Ba2SrC4N2 (space group P2_1/c), temperature: 300; Boltzmann equation in PET-MAD, on a structure that the potential relaxed and DFT didn't; off-diagonal share of the lattice thermal conductivity at 300 K in an MLIP-based BTE calculation: 14.07 %; fractional four-phonon scattering rate Γ4/Γ_tot of heat-carrying phonons at 300 K from the Boltzmann transport equation (BTE) using an ML interatomic potential: 19.0 %; Λ50 at 300 K (phonon BTE, MLIP): 14.6 nm; a-axis lattice thermal conductivity at 300 K (BTE, machine-learned potential): 1.61 W m-1 K-1; κL along b at 300 K (BTE, MLIP): 1.43 W m-1 K-1; c-axis lattice thermal conductivity at 300 K from the Boltzmann transport equation with a machine-learned potential: 1.80 W m-1 K-1
NaFePt2O6 (space group C2/m), temperature: 300; Boltzmann equation in PET-OMat, on a structure that the potential relaxed and DFT didn't; off-diagonal share of the lattice thermal conductivity at 300 K in an MLIP-based BTE calculation: 3.56 %; fractional four-phonon scattering rate Γ4/Γ_tot of heat-carrying phonons at 300 K from the Boltzmann transport equation (BTE) using an ML interatomic potential: 15.3 %; Λ50 at 300 K (phonon BTE, MLIP): 32.1 nm; a-axis lattice thermal conductivity at 300 K (BTE, machine-learned potential): 12.08 W m-1 K-1; κL along b at 300 K (BTE, MLIP): 11.09 W m-1 K-1; c-axis lattice thermal conductivity at 300 K from the Boltzmann transport equation with a machine-learned potential: 1.46 W m-1 K-1
CaNb2O4 (space group Pbcm), temperature: 300; Boltzmann equation in PET-MAD, on a structure that the potential relaxed and DFT didn't; off-diagonal share of the lattice thermal conductivity at 300 K in an MLIP-based BTE calculation: 1.70 %; fractional four-phonon scattering rate Γ4/Γ_tot of heat-carrying phonons at 300 K from the Boltzmann transport equation (BTE) using an ML interatomic potential: 5.4 %; Λ50 at 300 K (phonon BTE, MLIP): 49.9 nm; a-axis lattice thermal conductivity at 300 K (BTE, machine-learned potential): 17.75 W m-1 K-1; κL along b at 300 K (BTE, MLIP): 21.98 W m-1 K-1; c-axis lattice thermal conductivity at 300 K from the Boltzmann transport equation with a machine-learned potential: 6.58 W m-1 K-1
Mg3MnO4 (space group Cmmm), temperature: 300; Boltzmann equation in PET-OMat, on a structure that the potential relaxed and DFT didn't; off-diagonal share of the lattice thermal conductivity at 300 K in an MLIP-based BTE calculation: 4.00 %; fractional four-phonon scattering rate Γ4/Γ_tot of heat-carrying phonons at 300 K from the Boltzmann transport equation (BTE) using an ML interatomic potential: 7.0 %; Λ50 at 300 K (phonon BTE, MLIP): 35.6 nm; a-axis lattice thermal conductivity at 300 K (BTE, machine-learned potential): 15.02 W m-1 K-1; κL along b at 300 K (BTE, MLIP): 16.69 W m-1 K-1; c-axis lattice thermal conductivity at 300 K from the Boltzmann transport equation with a machine-learned potential: 18.09 W m-1 K-1
NaInSb3As (space group Pnma), temperature: 300; Boltzmann equation in PET-MAD, on a structure that the potential relaxed and DFT didn't; off-diagonal share of the lattice thermal conductivity at 300 K in an MLIP-based BTE calculation: 10.34 %; fractional four-phonon scattering rate Γ4/Γ_tot of heat-carrying phonons at 300 K from the Boltzmann transport equation (BTE) using an ML interatomic potential: 15.5 %; Λ50 at 300 K (phonon BTE, MLIP): 11.3 nm; a-axis lattice thermal conductivity at 300 K (BTE, machine-learned potential): 0.51 W m-1 K-1; κL along b at 300 K (BTE, MLIP): 1.78 W m-1 K-1; c-axis lattice thermal conductivity at 300 K from the Boltzmann transport equation with a machine-learned potential: 0.61 W m-1 K-1
MgHgZnP2 (space group I4_1/acd), temperature: 300; Boltzmann equation in PET-MAD, on a structure that the potential relaxed and DFT didn't; off-diagonal share of the lattice thermal conductivity at 300 K in an MLIP-based BTE calculation: 59.29 %; fractional four-phonon scattering rate Γ4/Γ_tot of heat-carrying phonons at 300 K from the Boltzmann transport equation (BTE) using an ML interatomic potential: 13.8 %; Λ50 at 300 K (phonon BTE, MLIP): 12.9 nm; a-axis lattice thermal conductivity at 300 K (BTE, machine-learned potential): 0.41 W m-1 K-1; κL along b at 300 K (BTE, MLIP): 0.41 W m-1 K-1; c-axis lattice thermal conductivity at 300 K from the Boltzmann transport equation with a machine-learned potential: 0.40 W m-1 K-1
Ca2Pt3O8 (space group R-3m), temperature: 300; Boltzmann equation in PET-MAD, on a structure that the potential relaxed and DFT didn't; off-diagonal share of the lattice thermal conductivity at 300 K in an MLIP-based BTE calculation: 1.00 %; fractional four-phonon scattering rate Γ4/Γ_tot of heat-carrying phonons at 300 K from the Boltzmann transport equation (BTE) using an ML interatomic potential: 3.0 %; Λ50 at 300 K (phonon BTE, MLIP): 100.2 nm; a-axis lattice thermal conductivity at 300 K (BTE, machine-learned potential): 25.94 W m-1 K-1; κL along b at 300 K (BTE, MLIP): 25.94 W m-1 K-1; c-axis lattice thermal conductivity at 300 K from the Boltzmann transport equation with a machine-learned potential: 13.48 W m-1 K-1
YScO3 (space group R-3), temperature: 300, grain: 20; Boltzmann equation in PET-MAD, on a structure that the potential relaxed and DFT didn't; off-diagonal share of the lattice thermal conductivity at 300 K in an MLIP-based BTE calculation: 4.52 %; fractional four-phonon scattering rate Γ4/Γ_tot of heat-carrying phonons at 300 K from the Boltzmann transport equation (BTE) using an ML interatomic potential: 3.3 %; Λ50 at 300 K (phonon BTE, MLIP): 66.1 nm; a-axis lattice thermal conductivity at 300 K (BTE, machine-learned potential): 9.68 W m-1 K-1; κL along b at 300 K (BTE, MLIP): 9.68 W m-1 K-1; c-axis lattice thermal conductivity at 300 K from the Boltzmann transport equation with a machine-learned potential: 9.80 W m-1 K-1 [lab value: YScO3 (cubic sesquioxide, Ia-3): thermal conductivity 4.1 W/(m K) (single crystal, undoped)]
LaCuO3 (space group Pnma), temperature: 300; Boltzmann equation in PET-MAD, on a structure that the potential relaxed and DFT didn't; off-diagonal share of the lattice thermal conductivity at 300 K in an MLIP-based BTE calculation: 4.68 %; fractional four-phonon scattering rate Γ4/Γ_tot of heat-carrying phonons at 300 K from the Boltzmann transport equation (BTE) using an ML interatomic potential: 4.9 %; Λ50 at 300 K (phonon BTE, MLIP): 22.6 nm; a-axis lattice thermal conductivity at 300 K (BTE, machine-learned potential): 4.87 W m-1 K-1; κL along b at 300 K (BTE, MLIP): 8.31 W m-1 K-1; c-axis lattice thermal conductivity at 300 K from the Boltzmann transport equation with a machine-learned potential: 5.04 W m-1 K-1
NaSnP (space group P6_3mc), temperature: 300; Boltzmann equation in PET-MAD, on a structure that the potential relaxed and DFT didn't; off-diagonal share of the lattice thermal conductivity at 300 K in an MLIP-based BTE calculation: 1.00 %; fractional four-phonon scattering rate Γ4/Γ_tot of heat-carrying phonons at 300 K from the Boltzmann transport equation (BTE) using an ML interatomic potential: 17.0 %; Λ50 at 300 K (phonon BTE, MLIP): 30.9 nm; a-axis lattice thermal conductivity at 300 K (BTE, machine-learned potential): 6.80 W m-1 K-1; κL along b at 300 K (BTE, MLIP): 6.80 W m-1 K-1; c-axis lattice thermal conductivity at 300 K from the Boltzmann transport equation with a machine-learned potential: 2.19 W m-1 K-1
Y2RhIrTe2 (space group I-42d), temperature: 300; Boltzmann equation in PET-MAD, on a structure that the potential relaxed and DFT didn't; off-diagonal share of the lattice thermal conductivity at 300 K in an MLIP-based BTE calculation: 6.59 %; fractional four-phonon scattering rate Γ4/Γ_tot of heat-carrying phonons at 300 K from the Boltzmann transport equation (BTE) using an ML interatomic potential: 4.7 %; Λ50 at 300 K (phonon BTE, MLIP): 39.8 nm; a-axis lattice thermal conductivity at 300 K (BTE, machine-learned potential): 2.60 W m-1 K-1; κL along b at 300 K (BTE, MLIP): 2.60 W m-1 K-1; c-axis lattice thermal conductivity at 300 K from the Boltzmann transport equation with a machine-learned potential: 2.46 W m-1 K-1
rock salt MgS, temperature: 300, grain: 20; Boltzmann equation in PET-MAD, on a structure that the potential relaxed and DFT didn't; off-diagonal share of the lattice thermal conductivity at 300 K in an MLIP-based BTE calculation: 1.00 %; fractional four-phonon scattering rate Γ4/Γ_tot of heat-carrying phonons at 300 K from the Boltzmann transport equation (BTE) using an ML interatomic potential: 20.1 %; Λ50 at 300 K (phonon BTE, MLIP): 21.0 nm; a-axis lattice thermal conductivity at 300 K (BTE, machine-learned potential): 18.01 W m-1 K-1; κL along b at 300 K (BTE, MLIP): 18.01 W m-1 K-1; c-axis lattice thermal conductivity at 300 K from the Boltzmann transport equation with a machine-learned potential: 18.01 W m-1 K-1
ZrSnO4 (space group Pmn2_1), temperature: 300, grain: 20; Boltzmann equation in PET-MAD, on a structure that the potential relaxed and DFT didn't; off-diagonal share of the lattice thermal conductivity at 300 K in an MLIP-based BTE calculation: 3.37 %; fractional four-phonon scattering rate Γ4/Γ_tot of heat-carrying phonons at 300 K from the Boltzmann transport equation (BTE) using an ML interatomic potential: 3.7 %; Λ50 at 300 K (phonon BTE, MLIP): 47.4 nm; a-axis lattice thermal conductivity at 300 K (BTE, machine-learned potential): 28.53 W m-1 K-1; κL along b at 300 K (BTE, MLIP): 16.01 W m-1 K-1; c-axis lattice thermal conductivity at 300 K from the Boltzmann transport equation with a machine-learned potential: 17.44 W m-1 K-1
K6ZnGa4Ge17Si12 (space group F-43m), temperature: 300; Boltzmann equation in PET-MAD, on a structure that the potential relaxed and DFT didn't; off-diagonal share of the lattice thermal conductivity at 300 K in an MLIP-based BTE calculation: 26.11 %; fractional four-phonon scattering rate Γ4/Γ_tot of heat-carrying phonons at 300 K from the Boltzmann transport equation (BTE) using an ML interatomic potential: 6.4 %; Λ50 at 300 K (phonon BTE, MLIP): 6.3 nm; a-axis lattice thermal conductivity at 300 K (BTE, machine-learned potential): 0.76 W m-1 K-1; κL along b at 300 K (BTE, MLIP): 0.76 W m-1 K-1; c-axis lattice thermal conductivity at 300 K from the Boltzmann transport equation with a machine-learned potential: 0.76 W m-1 K-1
CuGaSe2 (space group P-4m2), temperature: 300; Boltzmann equation in PET-MAD, on a structure that the potential relaxed and DFT didn't; off-diagonal share of the lattice thermal conductivity at 300 K in an MLIP-based BTE calculation: 1.05 %; fractional four-phonon scattering rate Γ4/Γ_tot of heat-carrying phonons at 300 K from the Boltzmann transport equation (BTE) using an ML interatomic potential: 15.2 %; Λ50 at 300 K (phonon BTE, MLIP): 118.5 nm; a-axis lattice thermal conductivity at 300 K (BTE, machine-learned potential): 7.83 W m-1 K-1; κL along b at 300 K (BTE, MLIP): 7.83 W m-1 K-1; c-axis lattice thermal conductivity at 300 K from the Boltzmann transport equation with a machine-learned potential: 6.87 W m-1 K-1
ScZr2Ti2Ni4CuGe5 (space group R3m), temperature: 300; Boltzmann equation in PET-MAD, on a structure that the potential relaxed and DFT didn't; off-diagonal share of the lattice thermal conductivity at 300 K in an MLIP-based BTE calculation: 2.42 %; fractional four-phonon scattering rate Γ4/Γ_tot of heat-carrying phonons at 300 K from the Boltzmann transport equation (BTE) using an ML interatomic potential: 2.7 %; Λ50 at 300 K (phonon BTE, MLIP): 43.5 nm; a-axis lattice thermal conductivity at 300 K (BTE, machine-learned potential): 9.75 W m-1 K-1; κL along b at 300 K (BTE, MLIP): 9.75 W m-1 K-1; c-axis lattice thermal conductivity at 300 K from the Boltzmann transport equation with a machine-learned potential: 6.82 W m-1 K-1
LaCuO2 (space group R-3m), temperature: 300; Boltzmann equation in PET-MAD, on a structure that the potential relaxed and DFT didn't; off-diagonal share of the lattice thermal conductivity at 300 K in an MLIP-based BTE calculation: 0.84 %; fractional four-phonon scattering rate Γ4/Γ_tot of heat-carrying phonons at 300 K from the Boltzmann transport equation (BTE) using an ML interatomic potential: 19.5 %; Λ50 at 300 K (phonon BTE, MLIP): 154.8 nm; a-axis lattice thermal conductivity at 300 K (BTE, machine-learned potential): 14.14 W m-1 K-1; κL along b at 300 K (BTE, MLIP): 14.14 W m-1 K-1; c-axis lattice thermal conductivity at 300 K from the Boltzmann transport equation with a machine-learned potential: 15.94 W m-1 K-1
ZnO (space group Fm-3m), temperature: 300; Boltzmann equation in PET-MAD, on a structure that the potential relaxed and DFT didn't; off-diagonal share of the lattice thermal conductivity at 300 K in an MLIP-based BTE calculation: 4.22 %; fractional four-phonon scattering rate Γ4/Γ_tot of heat-carrying phonons at 300 K from the Boltzmann transport equation (BTE) using an ML interatomic potential: 14.5 %; Λ50 at 300 K (phonon BTE, MLIP): 22.8 nm; a-axis lattice thermal conductivity at 300 K (BTE, machine-learned potential): 10.97 W m-1 K-1; κL along b at 300 K (BTE, MLIP): 10.97 W m-1 K-1; c-axis lattice thermal conductivity at 300 K from the Boltzmann transport equation with a machine-learned potential: 10.97 W m-1 K-1 [lab value: ZnO (P63mc): thermal conductivity 54 W/(m K) (single crystal, along c, 300 K); ZnO (wurtzite, P63mc): thermal conductivity 60 W/(m K) (in the basal plane)]
Li2BeTiO4 (space group I-42m), temperature: 300; Boltzmann equation in PET-MAD, on a structure that the potential relaxed and DFT didn't; off-diagonal share of the lattice thermal conductivity at 300 K in an MLIP-based BTE calculation: 1.10 %; fractional four-phonon scattering rate Γ4/Γ_tot of heat-carrying phonons at 300 K from the Boltzmann transport equation (BTE) using an ML interatomic potential: 3.6 %; Λ50 at 300 K (phonon BTE, MLIP): 47.5 nm; a-axis lattice thermal conductivity at 300 K (BTE, machine-learned potential): 32.69 W m-1 K-1; κL along b at 300 K (BTE, MLIP): 32.69 W m-1 K-1; c-axis lattice thermal conductivity at 300 K from the Boltzmann transport equation with a machine-learned potential: 18.89 W m-1 K-1
Rb2Mn2O3 (space group P2_1/c), temperature: 300; Boltzmann equation in PET-OMat, on a structure that the potential relaxed and DFT didn't; off-diagonal share of the lattice thermal conductivity at 300 K in an MLIP-based BTE calculation: 17.00 %; fractional four-phonon scattering rate Γ4/Γ_tot of heat-carrying phonons at 300 K from the Boltzmann transport equation (BTE) using an ML interatomic potential: 22.0 %; Λ50 at 300 K (phonon BTE, MLIP): 11.3 nm; a-axis lattice thermal conductivity at 300 K (BTE, machine-learned potential): 1.74 W m-1 K-1; κL along b at 300 K (BTE, MLIP): 1.69 W m-1 K-1; c-axis lattice thermal conductivity at 300 K from the Boltzmann transport equation with a machine-learned potential: 1.42 W m-1 K-1
Cu2O (space group Pn-3m), temperature: 300; Boltzmann equation in PET-MAD, on a structure that the potential relaxed and DFT didn't; off-diagonal share of the lattice thermal conductivity at 300 K in an MLIP-based BTE calculation: 5.94 %; fractional four-phonon scattering rate Γ4/Γ_tot of heat-carrying phonons at 300 K from the Boltzmann transport equation (BTE) using an ML interatomic potential: 33.3 %; Λ50 at 300 K (phonon BTE, MLIP): 6.2 nm; a-axis lattice thermal conductivity at 300 K (BTE, machine-learned potential): 4.17 W m-1 K-1; κL along b at 300 K (BTE, MLIP): 4.17 W m-1 K-1; c-axis lattice thermal conductivity at 300 K from the Boltzmann transport equation with a machine-learned potential: 4.17 W m-1 K-1 [lab value: thermal conductivity 5.6 W/(m K) (single crystal, 300 K), thermal conductivity 5.58 W/(m K) (cuprite, 299 K)]
Na2PbCd3O6 (space group P3_112), temperature: 300; Boltzmann equation in PET-MAD, on a structure that the potential relaxed and DFT didn't; off-diagonal share of the lattice thermal conductivity at 300 K in an MLIP-based BTE calculation: 25.17 %; fractional four-phonon scattering rate Γ4/Γ_tot of heat-carrying phonons at 300 K from the Boltzmann transport equation (BTE) using an ML interatomic potential: 11.6 %; Λ50 at 300 K (phonon BTE, MLIP): 25.8 nm; a-axis lattice thermal conductivity at 300 K (BTE, machine-learned potential): 2.67 W m-1 K-1; κL along b at 300 K (BTE, MLIP): 2.67 W m-1 K-1; c-axis lattice thermal conductivity at 300 K from the Boltzmann transport equation with a machine-learned potential: 1.66 W m-1 K-1
Cu2ZnTiTe4 (space group P-42m), temperature: 300; Boltzmann equation in PET-MAD, on a structure that the potential relaxed and DFT didn't; off-diagonal share of the lattice thermal conductivity at 300 K in an MLIP-based BTE calculation: 2.00 %; fractional four-phonon scattering rate Γ4/Γ_tot of heat-carrying phonons at 300 K from the Boltzmann transport equation (BTE) using an ML interatomic potential: 23.7 %; Λ50 at 300 K (phonon BTE, MLIP): 70.2 nm; a-axis lattice thermal conductivity at 300 K (BTE, machine-learned potential): 3.79 W m-1 K-1; κL along b at 300 K (BTE, MLIP): 3.79 W m-1 K-1; c-axis lattice thermal conductivity at 300 K from the Boltzmann transport equation with a machine-learned potential: 0.81 W m-1 K-1
MgGeO3 (space group R-3), temperature: 300; Boltzmann equation in PET-MAD, on a structure that the potential relaxed and DFT didn't; off-diagonal share of the lattice thermal conductivity at 300 K in an MLIP-based BTE calculation: 2.52 %; fractional four-phonon scattering rate Γ4/Γ_tot of heat-carrying phonons at 300 K from the Boltzmann transport equation (BTE) using an ML interatomic potential: 2.9 %; Λ50 at 300 K (phonon BTE, MLIP): 51.8 nm; a-axis lattice thermal conductivity at 300 K (BTE, machine-learned potential): 16.82 W m-1 K-1; κL along b at 300 K (BTE, MLIP): 16.82 W m-1 K-1; c-axis lattice thermal conductivity at 300 K from the Boltzmann transport equation with a machine-learned potential: 13.79 W m-1 K-1